rutile GeO2 (P42/mnm)
functional: PET-MAD-S 1.6 (machine-learned potential)
volume: 9.3 Å³ per atom
experimental value: volume 9.21 Å³/atom (diffraction)

Sr2NCl (R-3m)
functional: PBE
volume: 23.6 Å³ per atom
experimental value: volume 22.81 Å³/atom (diffraction)

trigonal Zn₂MgCd₃O₆ (P31m), -0.5% [11-20] uniaxial strain
functional: PBEsol
volume: 13.8 Å³ per atom

full-Heusler SnFe₂Ti
functional: PET-OMAD-S (machine-learned potential)
volume: 13.2 Å³ per atom
experimental value: volume 13.96 Å³/atom (diffraction)

CoNiGeSi (Pm)
functional: PBEsol
volume: 12.3 Å³ per atom

tetragonal ordered Cd₀.₂Zn₀.₈Se (I-4m2), -0.8% [110] uniaxial strain
functional: Stillinger-Weber (force field)
volume: 23.6 Å³ per atom

B2 CoFe (Pm-3m)
functional: SevenNet-l3i5 (machine-learned potential)
volume: 11.5 Å³ per atom
experimental value: volume 11.66 Å³/atom (diffraction)

rhombohedral ordered Mg₀.₆Zn₀.₄O (R-3m)
functional: PBEsol
volume: 9.5 Å³ per atom

tetragonal FePbCO₂ (P4/mmm)
functional: SevenNet-0 (machine-learned potential)
volume: 11.9 Å³ per atom

hexagonal ZrWS₂Te₂ (P-6m2)
functional: rVV10
volume: 23.4 Å³ per atom

rhombohedral Ni₂P₂S₃Se₃ (R3)
functional: optB88-vdW
volume: 20.5 Å³ per atom

trigonal TiSi₂C₃ (P3m1)
functional: PET-OMat-S (machine-learned potential)
volume: 11.4 Å³ per atom

monoclinic Al₆Cu₄CoRu (P2/m)
functional: PBEsol
volume: 13.5 Å³ per atom

WMo3S5Se3 (Pm), +1% uniaxial strain along [010]
functional: PBE+D3(BJ)
volume: 18.4 Å³ per atom

La3YO6 (Cm)
functional: r2SCAN+rVV10
volume: 15.5 Å³ per atom

rhombohedral ordered Mg₀.₆₂₅Zn₀.₃₇₅O (R3m), +1% equibiaxial strain in (0001)
functional: rigid-ion Morse (force field)
volume: 9.6 Å³ per atom

YPtBi (F-43m)
functional: PBEsol
volume: 24.5 Å³ per atom

rhombohedral CdPbTe₂ (R-3m)
functional: PET-OMat-S (machine-learned potential)
volume: 32.0 Å³ per atom

tetragonal ordered In₀.₇₅Ga₀.₂₅Te (I422)
functional: vdW-DF
volume: 36.6 Å³ per atom

tetragonal TaBiBa₂O₆ (I4/m)
functional: LDA
volume: 15.1 Å³ per atom

trigonal WTaSi₂C₄ (P3m1), -2.4% equibiaxial strain in (0001)
functional: PET-OMat-S (machine-learned potential)
volume: 11.7 Å³ per atom

trigonal ordered Sc₀.₅Al₀.₅N (P3m1), +3% equibiaxial strain in (0001)
functional: PET-OMAD-S (machine-learned potential)
volume: 12.2 Å³ per atom

monoclinic Ga₄In₄P₅As₃ (Cm)
functional: PET-OMat-S (machine-learned potential)
volume: 24.7 Å³ per atom

hexagonal MgKAs (P6₃mc)
functional: AM05
volume: 33.1 Å³ per atom